Calculated properties

DFT-PBEsol predicts that Be1 Si1 Zr1 (space group P6₃/mmc) has an average volume per atom of 14.3 Å³/atom. PET-OMAD-S (machine-learned potential) gives Ca1 Ni2 Si2 (space group I4/mmm) an elastic stiffness c44 of 69.07 GPa, a ν_VRH of 0.294, a vL (polycrystal) of 6.092 km/s, a vt (polycrystal) of 3.291 km/s and a Debye temperature from elastic constants of 444.5 K. PET-OMAD-S (machine-learned potential) gives Ta1 W2 (space group I4/mmm) (remark: without LO-TO splitting) a highest-frequency Γ mode without LO–TO splitting of 197 cm^-1. Stillinger-Weber (force field) gives zinc-blende ZnSe an average volume per atom of 22.8 Å³/atom. Experimentally, it has a volume of 22.55 Å³/atom (diffraction). PET-OMAD-S (machine-learned potential) gives CsCl-type CsBr (space group Pm-3m) (at 2 GPa) a Hill-averaged shear modulus GH of 13.68 GPa, a Young's modulus (Voigt–Reuss–Hill average) of 34.79 GPa, an elastic stiffness c11 of 41.02 GPa, an elastic stiffness c12 of 17.57 GPa, an elastic stiffness c44 of 15.16 GPa and a ν_VRH of 0.272. Measurements on CsBr (CsCl structure, Pm-3m) at ambient pressure find a Young's modulus of 22.39 GPa (polycrystal, 298 K, Voigt-Reuss-Hill average of single-crystal constants, from single-crystal elastic constants). Measurements on CsBr (Pm-3m) at ambient pressure find a C11 of 30 GPa (300 K), a C12 of 7.8 GPa (single crystal, 298 K, adiabatic) and a C44 of 7.5 GPa (single crystal, 293 K, ultrasonic). Measurements on CsBr (cubic, Pm-3m) at ambient pressure find a shear modulus of 8.8 GPa (293 K, polycrystal average from single-crystal data) and a Poisson's ratio of 0.26 (293 K, polycrystalline average calculated from single-crystal elastic data). DFT (LDA) gives zinc-blende CdTe (space group F4̄3m) an average volume per atom of 33.1 Å³/atom. Experimentally, it has a volume of 34.01 Å³/atom (diffraction). DFT (LDA) predicts that rock-salt SrTe (space group Fm-3m) has an average volume per atom of 34.7 Å³/atom. DFT-PBEsol gives B3 BeSe a Hill-averaged shear modulus GH of 54.17 GPa, a Young's modulus (Voigt–Reuss–Hill average) of 132.8 GPa, an elastic stiffness c11 of 132.5 GPa, an elastic stiffness c12 of 54.80 GPa and an elastic stiffness c44 of 67.70 GPa. LAK gives InCuS2 (space group P3m1) an average volume per atom of 20.2 Å³/atom. In the lab, InCuS2 (I-42d) shows a volume of 21.22 Å³/atom (diffraction). PET-OMAD-S (machine-learned potential) predicts that RbO3Br (space group R3m) has an average volume per atom of 17.8 Å³/atom. DFT-PBEsol gives K1 Li1 Te1 (space group P4/nmm) a lattice parameter a of 4.767 Å, a lattice parameter c of 7.630 Å, a ρ_calc of 3.325 g/cm3 and an avg. NN distance rNN of 3.051 Å. Experiment gives K1 Li1 Te1 (P4/nmm) a = 4.839 Å (Guinier X-ray powder diffraction). DFT-PBEsol gives Heusler LuPd2Pb (space group Fm-3m) (remark: without LO-TO splitting) a highest-frequency Γ mode without LO–TO splitting of 123 cm^-1. DFT-PBEsol gives 2H-AlP a hole effective mass (harmonic mean over directions) of 0.434 m_e, a Hill-averaged shear modulus GH of 44.31 GPa, a Young's modulus (Voigt–Reuss–Hill average) of 113.6 GPa, an elastic stiffness c11 of 152.3 GPa and an elastic stiffness c12 of 60.98 GPa. DFT-PBEsol gives Na8 O3 S1 (space group Pm3̄m) a bulk modulus K of 41 GPa. PET-OMAD-S (machine-learned potential) gives C49 TiSi₂ (space group Cmcm) a Hill-averaged shear modulus GH of 99.31 GPa, a Young's modulus (Voigt–Reuss–Hill average) of 238.4 GPa, an E − E(Fddd) of 1.41 meV/atom, a ν_VRH of 0.200, a vL (polycrystal) of 8.002 km/s and a vt (polycrystal) of 4.899 km/s. Measurements on TiSi2 (C49, Cmcm) find a Young's modulus of 142 GPa (film, wafer curvature). Measurements on TiSi2 (Cmcm) find a Poisson's ratio of 0.27 (film, substrate curvature and X-ray diffraction). Measurements on TiSi2 (Fddd) find a shear modulus of 116.9 GPa (single crystal, Hill average of Nakamura's measured elastic constants), a longitudinal speed of sound of 8.63 km/s (at room temperature, from the elastic constants, on a single crystal) and a transverse speed of sound of 5.345 km/s (single crystal, Hill average of Nakamura's measured single-crystal elastic constants). DFT-r2SCAN predicts that YPS4 (space group I-4) (remark: doubtful: it includes the strain energy of another functional's geometry) has a heat of formation of -1.06 eV per atom.